DFT results

Crystal  Symmetry  System  measured  Theory  Remark  Result
δ′-Ti2N  I41/amd  -  -  AM05  -  D(E) averaged from about 0.4 eV below to about 0.4 eV above EF 0.467 states/eV per atom
BaAu2GaSi  P4/nmm  -  -  MACE-MPA-0 (machine-learned potential)  -  E_form -0.52 eV/atom
Tl2CdGeS4  I-42m  (0 0 1) slab, film 16.2 angstroms in thickness  -  r2SCAN meta-GGA  -  calculated E_gap 0.00 eV
Ti4WIn3  P4/mmm  point defect Vac_W[0], 32-site supercell  -  DFT (PBEsol)  -  D(E) averaged from about 0.4 eV below to about 0.4 eV above EF 0.852 states/eV per atom
D022 NbPd3  I4/mmm  Hf substituting for Nb, 1 in 9  -  PET-OMAD-S (machine-learned potential)  -  substitutional energy -1.53 eV
Ga2Al5Sb7  R3m  point defect Pb_Al (site 3 of 5), dopant: Pb, 6.67%  -  r2SCAN meta-GGA  doubtful  cell spin magnetic moment 0.250 Bohr magnetons; max. atomic spin moment ms 0.025 Bohr magnetons
Cu2I3  Cc  -  -  DFT (PBEsol)  -  D(E) averaged from about 0.2 eV below to about 0.2 eV above EF 0.744 states/eV per atom
VRh3  P63/mmc  -  VRh3 (Pm-3m): volume 13.66 Å³/atom (diffraction)  r2SCAN+rVV10  -  volume 13.3 Å^3/atom
GeSbTe3  P21/m  -  -  SevenNet-0 (machine-learned potential)  doubtful: it includes the strain energy of another functional's geometry  E_form -0.13 eV/atom
Sn3Ge8C3  Cm  neutral C vacancy (site 1 of 3), 42-atom cell, from the pure elements  -  HSE06 hybrid DFT  doubtful: it includes the strain energy of another functional's geometry  formation energy E_f -0.72 eV
CaYAgAl  F-43m  -  -  PET-OMat-S (machine-learned potential)  -  E_form -0.32 eV/atom
Ca2SnO4 (calcium orthostannate)  Pbam  point defect P_Sn, site fraction 1/4  -  r2SCAN meta-GGA  -  substitutional energy 2.13 eV